β-cobalt aluminide was studied in DFT-PBE, where its enthalpy of formation equals -0.52 eV/atom. Experimentally, CoAl (Pm-3m) has a formation enthalpy of -26.4 kcal/mol (CsCl type).
Within revPBE, NbWGe2Si2 (space group Cm) (-1% biaxial strain in the (001) plane) is found to have a density of states within about 0.2 eV of the Fermi energy of 0.275 states/eV per atom.
Within GFN1-xTB (tight binding), Ti2VC3 (space group Immm, no. 71) (+1% biaxial strain in the (100) plane) is found to have a strain energy of 2.530 meV per atom and an average in-plane stress (σxx + σyy)/2 (tensile > 0) of 4.458 GPa.
InScN2 (space group P3m1, no. 156) was studied in PET-OMAD-S (machine-learned potential), where its bulk modulus B equals 139 GPa.
AuAlI4 (space group R-3m) (at 1 GPa) was studied in PBE+D3(BJ), where its a equals 4.056 angstrom, its c equals 37.83 angstrom, its ρ equals 6.761 g/cm^3, its average nearest-neighbor distance equals 2.885 angstrom, its shortest Al–neighbor distance in the first coordination shell equals 2.868 angstrom and its maximum first-shell bond length around aluminum equals 2.868 angstrom.
Li4CuInSn2 (space group R-3m, no. 166) was studied in PET-MAD-S 1.6 (machine-learned potential), where its enthalpy of formation equals -0.25 eV/atom.
rhombohedral barium titanate (-1.6% uniaxial strain along [0001]) was studied in DFT-PBE, where its effective mass of electrons equals 1.55 m₀. Measurements on unstrained BaTiO3 (P4mm) find an electron mass of 6.5 m_e.
Within HSE06@PBE, Pb3SeTe2 (space group P-3m1, no. 164) (at 2 GPa) is found to have a theoretical E_gap of 0.86 eV.
La4MnFe3Si4 (space group P-4m2) was studied in DFT-PBEsol, where its a equals 4.061 angstrom, its c equals 14.03 angstrom, its ρ equals 6.393 g/cm^3 and its average nearest-neighbor distance equals 2.546 angstrom.
Ga6PN5 (space group P31m, no. 157) (+1.5% biaxial strain in the (0001) plane, other dimensions held) was studied in GFN1-xTB (tight binding), where its strain energy equals 4.288 meV per atom and its average in-plane stress (σxx + σyy)/2 (tensile > 0) equals 3.049 GPa.
HfReS2Se2 (space group P3m1) (+3% biaxial strain in the (0001) plane) was studied in rev-vdW-DF2, where its density of states within about 0.2 eV of the Fermi energy equals 0.488 states/eV per atom, its strain energy equals 24.35 meV per atom and its average in-plane stress (σxx + σyy)/2 (tensile > 0) equals 6.062 GPa.
Y2PdInSi4 (space group P4/mmm, no. 123) was studied in DFT-PBE, where its density of states within about 0.2 eV of the Fermi energy equals 0.467 states/eV per atom.
LaCd2Ge2 (space group P-3m1, no. 164) was studied in DFT-PBE, where its enthalpy of formation equals -0.35 eV/atom.
ScGaN2 (space group P3m1) (+1% biaxial strain in the (11-20) plane) was studied in DFT-PBE, where its static relative permittivity equals 13.4.
Na2PdC2 (space group P-3m1, no. 164) (-1% biaxial strain in the (0001) plane) was studied in HSE06@PBE (remark: doubtful: the k-points may have missed a band edge, or a crossing of bands), where its theoretical E_gap equals 1.64 eV. In the lab, unstrained Na2PdC2 (P-3m1) shows a smallest direct gap of 2.09 eV (powder, diffuse reflectance).
Ga8SnGeO16 (space group P-1, no. 2) (-3% biaxial strain in the (010) plane, other dimensions held) was studied in DFT-PBEsol, where its average in-plane stress (σxx + σyy)/2 (tensile > 0) equals -14.34 GPa.
Sc4Rh3Pd6Ni3 (space group P-6m2, no. 187) was studied in DFT-PBE, where its largest atomic spin magnetic moment equals 0.000 μ_B.
Hg10SSe8Te (space group Cm, no. 8) was studied in PET-MAD-S 1.6 (machine-learned potential), where its isotropic shear modulus μ (Hill approximation) equals 12.74 GPa, its Hill-averaged Young's modulus equals 34.96 GPa, its polycrystalline Poisson's ratio ν (Hill average) equals 0.372, its polycrystalline longitudinal elastic wave velocity vl equals 2.836 km/s, its speed of sound (shear waves, polycrystal) equals 1.282 km/s and its θD^el equals 138.6 K.
ZnTe (zinc telluride) (+1% biaxial strain in the (001) plane) was studied in DFT-PBEsol, where its strain energy equals 0.933 meV per atom and its average in-plane stress (σxx + σyy)/2 (tensile > 0) equals 0.652 GPa.
H2MgO2 (space group C2/m, no. 12) (on the lattice of H2MnO2) was studied in rVV10, where its theoretical E_gap equals 3.73 eV.
Within rev-vdW-DF2, VSn2Se6 (space group P-3m1, no. 164) is found to have a net spin moment of 0.13 μB per atom.
YScAlInN4 (space group Cm) was studied in DFT-PBE, where its effective mass of electrons equals 0.43 m₀.
Within GW (G0W0@PBE), SiGe (space group Pmma, no. 51) is found to have a theoretical E_gap of 0.82 eV. In experiments on Si0.5Ge0.5 (alloy, amorphous), the optical gap is 1.43 eV (film, hydrogenated a-Si,Ge:H, about 50 at.% Ge, magnetron sputtered, Tauc plot).
CaIn2Si2O8 (space group P-3c1) was studied in MACE-MPA-0 (machine-learned potential), where its isotropic shear modulus μ (Hill approximation) equals 26.32 GPa, its Hill-averaged Young's modulus equals 71.41 GPa, its elastic tensor component C11 equals 128.5 GPa, its elastic tensor component C12 equals 69.30 GPa, its elastic tensor component C13 equals 60.45 GPa and its elastic tensor component C33 equals 112.1 GPa.
Within DFT-PBE, Al6P2As3Sb (space group Cm) (+1.6% uniaxial strain along [001], other dimensions held) is found to have a hole effective mass mh* harmonically averaged over directions of 0.280 m₀, a strain energy of 2.623 meV per atom and an applied uniaxial stress (σ > 0 for tension) of 2.205 GPa.
HfZr3O8 (space group Pmm2, no. 25) was studied in SevenNet-l3i5 (machine-learned potential), where its volume equals 11.6 Å³/atom.
Hf3ZrO8 (space group Amm2) was studied in HSE06@PBE, where its theoretical E_gap equals 6.39 eV.
Pt2Si3 (space group P63/mmc) (-1% uniaxial strain along [1-100]) was studied in PET-OMat-S (machine-learned potential), where its volume equals 16.3 Å³/atom.
Cd2AsF (space group P-6m2) was studied in SevenNet-0 (machine-learned potential) (remark: without LO-TO splitting), where its highest Γ-point phonon frequency equals 191 cm⁻¹.
Nb2CS (space group Pmc2_1, no. 26) (at 4.5 GPa) was studied in DFT-PBEsol, where its volume equals 14.1 Å³/atom.
BaSnNb2O6 (space group P4/mmm, no. 123) was studied in DFT-PBEsol, where its enthalpy of formation equals -2.49 eV/atom.
Within DFT-r2SCAN, Zr10SiAsSb6 (space group P-31m, no. 162) (+2% uniaxial strain along [0001]) is found to have a density of states within about 0.4 eV of the Fermi energy of 0.495 states/eV per atom, a strain energy of 4.049 meV per atom and an applied uniaxial stress (σ > 0 for tension) of 2.899 GPa.